Q: What does PBEsol give for orthorhombic SiO$_{2}$ (space group C222$_{1}$, orthorhombic) (+3% uniaxial strain along [001]) (remark: without LO-TO splitting)?
A: The highest optical phonon frequency at Γ is 1229 cm-1.
Experimentally, unstrained SiO2 (rutile (stishovite), P42/mnm) has a highest zone-centre phonon of 967 cm⁻¹ (Raman scattering).

Task: estimate the BEEF-vdW result for hexagonal HfSeTe (space group P6$_{3}$mc, hexagonal).
Answer: volume 30.8 Å3/atom

Task: estimate the PBEsol result for tetragonal Ba$_{2}$SrHf$_{2}$O$_{7}$ (space group I4/mmm, tetragonal).
Answer: C$_{33}$ 238.2 GPa, C$_{44}$ 53.20 GPa, Poisson's ratio ν$_{H}$ in the Hill approximation 0.271, polycrystalline longitudinal sound velocity 5.563 km/s, v$_{t}$ (polycrystal) 3.116 km/s and θ$_{D}$ from elastic constants 416.1 K

Task: estimate the WC result for tetragonal CuCo$_{2}$Al$_{3}$ (space group P4/mmm, tetragonal) (on the lattice of AgCo2Al3).
Answer: DOS within ~0.2 eV of E$_{F}$ 0.458 states/eV per atom

Task: estimate the r2SCAN result for orthorhombic Zr$_{2}$Nb$_{2}$CN$_{3}$ (space group Cmmm, orthorhombic).
Answer: formation energy -1.37 eV atom⁻¹

Task: estimate the r2SCAN result for tetragonal Mg$_{4}$ZnS$_{4}$Te (space group I$\bar{4}$, tetragonal).
Answer: average ε$_{∞}$ 4.407, static refractive index n(0) averaged over directions 2.099 and optical birefringence (extraordinary minus ordinary) -0.002

Q: What does r2SCAN give for Mg3TiIr4 (space group P4/mmm)?
A: The formation energy is -0.61 eV atom⁻¹.

Q: What does r2SCAN give for orthorhombic CdZnO$_{2}$ (space group Pmc2$_{1}$, orthorhombic)?
A: The minimum optical phonon frequency ω$_{min}$ at the Γ point (imaginary modes negative) is 54.36 cm-1, the directionally averaged lattice thermal conductivity κ$_{L}$ at 300 K is 11.35 W m-1 K-1 and the isotropic average of the lattice thermal conductivity tensor at 300 K in the absence of isotopic disorder is 11.88 W m-1 K-1.

Task: estimate the HSE06 result for Fr2NbSeI3Cl2 (space group Cm).
Answer: calculated VBM–CBM gap 1.80 eV

Task: estimate the PET-OMAD-S (machine-learned potential) result for CdPbSe2 (space group Pmc21) (remark: without LO-TO splitting).
Answer: highest optical phonon frequency at Γ 191 cm-1

Task: estimate the LDA result for Hf2InC (space group R3m).
Answer: DOS within ~0.2 eV of E$_{F}$ 0.253 states/eV per atom and avg. Fermi velocity v$_{F}$ 6.091 10⁵ m/s

Q: What does LDA give for tetragonal Tl$_{2}$AlH$_{5}$ (space group P4/mmm, tetragonal)?
A: The minimum optical phonon frequency ω$_{min}$ at the Γ point (imaginary modes negative) is -150.2 cm-1.